## Sr$_{3}$Ge$_{4}$O$_{12}$ (Im-3m)
r2SCAN meta-GGA results
bulk modulus K: 183 GPa

## Ca$_{2}$InTaO$_{6}$ (P2$_{1}$/c)
r2SCAN, of the electrons alone, at long wavelengths results
refractive index anisotropy (Δn): 0.023
refractive index n: 2.039

## pseudowollastonite-type SrGeO3 (C2/c)
HSE06 hybrid DFT results
calculated minimum direct band gap: 5.37 eV
calculated band gap with SOC: 5.32 eV
calculated density: 4.30 g/cm^3
ΔE vs. competing phases: -57 meV atom⁻¹
experimental value: band gap = 5.2 eV (optical transmission); SrGeO3 (cubic perovskite, Pm-3m): smallest direct gap = 3.5 eV; SrGeO3 (triclinic, P-1): density = 4.47 g/cm³ (direct density measurement)

## Sr$_{2}$CuAs$_{2}$O$_{8}$ (C2/m)
r2SCAN+U results
remark: the magnetic order is undecided
magnetic moment per atom: 0.1 μ_B/atom